Hf1 S1 Se1 (P3m1, No. 156), two-dimensional (2D) nanosheet, number of layers: 2 / r2SCAN meta-GGA (remark: doubtful) / ionization potential 5.96 eV
Co3 Pt1 Rh2 (P1, No. 1) / r2SCAN+rVV10 / net moment 1.40 μB per atom
As2 Ca1 Co1 Ni1(100) surface (I-4m2, No. 119), 4.0 Å thick / DFT (PBEsol) / mean distance to the nearest neighbour 2.328 Å / distance between the film's outermost nuclei 3.088 Å / shortest distance between two atoms 2.222 Å
As1 Ga2 In1 P2(010) surface (Imm2, No. 44), 6.0 Å thick / DFT (PBE) / work function 5.09 eV
Cl6 Cr1 V1, two-dimensional (2D) nanosheet / RPBE / net moment 0.62 μB per atom
Ba2 I2 O1 (Ibam, No. 72) / PBE+D3 (remark: doubtful: it includes the strain energy of another functional's geometry) / energy of formation -2.42 eV per atom
PtCu5 (P-3m1) / MEAM (force field) / volume 12.6 Å³ per atom
Ga2 Ni3 Sn2 (C2/m, No. 12) / DFT (PBE) / shortest distance between two atoms 2.447 Å
Se1 Te5 Zn6 (P3m1, No. 156), neutral tellurium vacancy (site 4 of 5), 36-atom supercell, elemental reference states / PBE+D3(BJ) (remark: doubtful: it includes the strain energy of another functional's geometry) / defect formation energy 3.03 eV
C1 Hf1 N1 Zr1 (R3m, No. 160) / DFT (PBEsol) / volume 12.1 Å³ per atom
Al3 O6 Ti1 (R3, No. 146) / SevenNet-0 (machine-learned potential) / energy of formation -2.95 eV per atom
BeCo (Pm-3m), (110) surface, 9.2 Å film / DFT (PBE) / net moment 0.24 μB per atom
rock-salt SnSe(110) surface, 8.4 Å thick / DFT (PBEsol) / mean distance to the nearest neighbour 2.773 Å / distance between the film's outermost nuclei 6.237 Å / shortest distance between two atoms 2.772 Å
zinc-blende InP(110) surface (F-43m, No. 216), 10.4 Å thick / WC (remark: doubtful: it includes the strain energy of another functional's geometry) / surface energy 0.69 J/m² [measured: surface energy 0.86 J/m² (single crystal, (110) face, indentation bend fracture)]
Al1 O3 Sc1 (C2/m, No. 12) / DFT (PBEsol) / volume 10.4 Å³ per atom [measured: Al1 O3 Sc1 (Pnma): volume 9.30 Å³/atom (diffraction)]
Mo1 Te2, two-dimensional (2D) nanosheet / MS2 / electron affinity 3.78 eV
α-CdSO4(100) surface (Pmn2_1, No. 31), 16.4 Å thick / PBE+D3(BJ) / electron affinity 4.62 eV
MnP-type PdSi (Pnma) / DFT (PBEsol) / volume 14.5 Å³ per atom [measured: volume 14.51 Å³/atom (diffraction)]
ordered Si0.5Sn0.25Ge0.25 (Pmm2, No. 25), aluminum-for-silicon substitution (next to 4 Sn), 1/12 substitution / r2SCAN meta-GGA / calculated gap between filled and empty levels 0.000 eV
C2 Ta1 Zr1 (R-3m, No. 166), neutral zirconium on the tantalum site, calculated in a cell of 28 atoms / rSCAN / density of states within about 0.4 eV of the Fermi level 0.255 states/eV per atom
GaAlS3 (P-1), neutral S-on-Al antisite, 30-atom cell, from the pure elements / PBE+D4 (remark: doubtful: it includes the strain energy of another functional's geometry) / defect formation energy 4.51 eV
Bi1 Li2 Nb1 O6 (R3, No. 146), neutral bismuth vacancy, calculated in a cell of 40 atoms / TPSS (remark: doubtful: the moment doesn't fit the electron count, so bands are partly filled on this k-mesh) / net spin moment of the cell 1.762 μB / largest spin moment on one atom 0.428 μB
low cristobalite (SiO2), (100) slab, 10.1 Å thick / HSE06 hybrid DFT / calculated smallest direct gap 3.955 eV [measured: bulk SiO2 (P42/mnm): optical gap 8.75 eV (single crystal, 290 K, optical absorption threshold)]
Li1 Sb1 Se2, sulfur-for-selenium substitution (6-fold site) in a sheet, 1/16 substitution / PBE0@PBE / calculated widest gap near the Fermi level 0.549 eV / calculated gap between filled and empty levels 0.549 eV
Sb2 Ti1 (I4/mcm, No. 140), neutral titanium vacancy, Ti-rich case, periodic cell with 24 atoms / DFT-LDA (remark: doubtful: it includes the strain energy of another functional's geometry) / defect formation energy 2.16 eV
ordered Sn0.75Ge0.25O2 (P2, No. 3), antimony-for-tin substitution (site 2 of 3), 1/6 substitution / DFT (PBEsol) / lattice constant a 4.682 Å / lattice constant b 5.687 Å / lattice constant c 5.170 Å / mean distance from the doped site to its 6 nearest neighbours 2.030 Å / change in volume per atom 1.876 %
4H-SiC (P63mc) / optB88-vdW (remark: doubtful: it includes the strain energy of another functional's geometry) / energy of formation -0.29 eV per atom [measured: formation enthalpy -66.6 kJ/mol (4H)]
CaWO4 (I41/a), (001) surface, 11.5 Å film / PET-MAD-S 1.6 (machine-learned potential) / surface energy 0.57 J/m²
AuSb2 (Pa-3), (001) surface, 10.2 Å film / revPBE / work function 4.08 eV
Co1 Ni1 Ru2 (Pmmm, No. 47) / DFT (PBE) (remark: doubtful) / net moment 0.30 μB per atom
Au1 Sn2(111) surface (Fm-3m, No. 225), 3.8 Å thick / DFT-LDA / mean distance to the nearest neighbour 2.843 Å / distance between the film's outermost nuclei 1.749 Å / shortest distance between two atoms 2.843 Å
diamond-cubic Ge (Fd-3m), (111) surface, 10.0 Å film, hydrogen-capped / HSE06 hybrid DFT / calculated band gap 1.02 eV